DFT results

| formula | space group | case | method | remark | result | measured |
|---|---|---|---|---|---|---|
| rock salt ScN | - | under uniaxial strain of +1.6% in the [110] direction | PET-MAD-S 1.6 (machine-learned potential) | - | volume 11.3 Å^3/atom | unstrained ScN (Fm-3m): volume 11.39 Å³/atom (diffraction) |
| LiScS2 | R-3m | at 4 GPa | optB88-vdW | - | electron effective mass 0.52 mₑ | - |
| BeAl2C2 | #164 | - | PBEsol | - | hole conductivity effective mass (directional harmonic mean) 0.511 mₑ | - |
| BaSb2O6 | #162 | - | PBEsol | doubtful | hole conductivity effective mass (directional harmonic mean) 2.358 mₑ | - |
| NaInS2 | #166 | - | PBEsol | without LO-TO splitting | ω_max(Γ) 284 cm-1 | NaInS2 (rhombohedral layered, R-3m): highest zone-centre phonon 293 cm⁻¹ (film, 300 K, Raman) |
| CsAu | #221 | (001)-plane biaxial strain: +0.5% | PBEsol | - | calculated density 7.641 g cm⁻³; average nearest-neighbour interatomic distance 3.598 Å; shortest Cs–neighbor distance in the first coordination shell 3.598 Å; longest Cs–X distance (X = first-shell neighbor) 3.598 Å; ε_zz (z normal to the (001) plane) -0.532 % | unstrained CsAu (CsCl type, Pm-3m): density 7.065 g/cm³ |
| Li2AuSn | F-43m | at 16 GPa | PBEsol | - | lattice constant a 6.099 Å; calculated density 9.650 g cm⁻³; average nearest-neighbour interatomic distance 2.641 Å; shortest Sn–neighbor distance in the first coordination shell 2.641 Å; longest Sn–X distance (X = first-shell neighbor) 2.641 Å; relative volume change -14.94 % | Li2AuSn (F-43m) at ambient pressure: a = 6.438 Å (diffraction) |
| CsCl-type CoAl | - | 10 GPa | WC | - | N(E) within ~0.2 eV of E_F 0.379 states/eV per atom; mean magnitude of the group velocity on the Fermi surface 3.408 10⁵ m/s; free-carrier plasma energy averaged over all directions 4.147 eV; ρ × λ (directional average) 16.71 10⁻¹⁶ Ω m² | - |
| tetragonal SiS2 | I-42d | on the lattice of GeS2 | PBEsol | - | hole conductivity effective mass (directional harmonic mean) 1.212 mₑ | - |
| Ru2P | #225 | - | PBE | - | second-order elastic constant C44 25.83 GPa; ν_VRH 0.401; polycrystalline P-wave velocity 5.915 km s⁻¹; aggregate shear-wave velocity V_S 2.400 km s⁻¹; Debye temperature from elastic constants 334.2 K | - |
| ZrTaCN | #156 | - | PBEsol | - | E_form -1.18 eV atom⁻¹ | - |
| GaBNP | P3m1 | +3% biaxial strain in the (0001) plane | CHGNet 0.3.0 (machine-learned potential) | - | strain energy 12.42 meV/atom; average in-plane stress (σ_xx + σ_yy)/2 (tensile > 0) 4.875 GPa | - |